* MnW$_6$O$_{12}$ [#148]: r2SCANh magnetization M 0.00 μB/atom
* MnNi2Ge3 [Pnma]: DFT-r2SCAN bulk modulus K 117 GPa
* Ni3Be4Si2 [R3m]: DFT-PBEsol shear modulus of elasticity 66 GPa, modulus of elasticity in tension 175 GPa
* SrPtTeO$_6$ [#149]: DFT-r2SCAN crystallographic density D$_x$ 6.58 g/cm³, formation energy ΔE$_{cp}$ relative to the most competing phases -58 meV atom⁻¹, E$_{coh}$ per atom 4.54 eV/atom
* MgZn$_7$O$_8$ [#8]: DFT-r2SCAN volume 11.8 Å3/atom
* KCdAs(010) surface [#61]: DFT-r2SCAN surface formation energy 0.30 J/m^2
* Mg$_2$Au [#180]: DFT-r2SCAN volume 18.5 Å3/atom; vs lab value: Mg2Au (Pnma): volume 18.99 Å³/atom (diffraction)
* tungsten dioxide (WO$_2$) [#60]: r2SCAN+rVV10 volume 10.8 Å3/atom; vs lab value: WO2 (P21/c): volume 11.09 Å³/atom (diffraction)
* CuAuAs$_2$Te$_2$ [#14]: r2SCAN+rVV10 magnetization M 0.00 μB/atom
* Zn$_4$Be$_3$Si$_3$O$_{13}$ [#218]: DFT-HSE06 calculated smallest valence-to-conduction band separation at the same k-point 5.16 eV
* RaHfTe$_3$ [#62], temperature: 300: r2SCAN+rVV10 lattice thermal conductivity along the c axis at room temperature (BTE, r2SCAN) 0.92 W/(m K)
* Bi2GaAsTe6 [R-3]: strained cells' stresses (r2SCAN+rVV10) longitudinal modulus used as AMSET input 42 GPa
* RbMnZrF7 [Cmcm], (010) surface: r2SCAN+U+rVV10 surface formation energy 0.41 J/m^2
* HgTaS2 [P63/mmc], wavelength: 633, thickness: 10: DFT-r2SCAN lowest plasma energy E$_p$ over electric-field directions 0.83 eV, ratio of the second-largest to the largest principal plasma energy 1, width of the transparency window above the lowest plasmon 0.63 eV, spectral reflectance at 633 nm 34 %, −ε′/ε″ (633 nm) 0.00, CIE 1976 lightness (L*) 66
* AlMo(BO3)2 [R-3]: r2SCAN+U lowest Γ-point optical vibrational wavenumber 272 cm^-1
* BeNiO2 [P3m1], temperature: 300, grain: 20: DFT-HSE06 (remark: without scattering by spins) HSE06 BTE lattice thermal conductivity κ$_L$ in the best-conducting direction at room temperature 13.59 W/(m K), directionally averaged lattice thermal conductivity κ$_L$ of the isotopically pure crystal at room temperature from the HSE06 phonon BTE 13.40 W/(m K), lattice thermal conductivity κ$_a$ at room temperature (Boltzmann transport, HSE06 hybrid functional) 13.59 W/(m K), HSE06-BTE κ$_l$ ∥ b at room temperature 13.59 W/(m K), HSE06 lattice thermal conductivity κ$_{lat}$ in the c direction at room temperature from the phonon Boltzmann equation 11.90 W/(m K)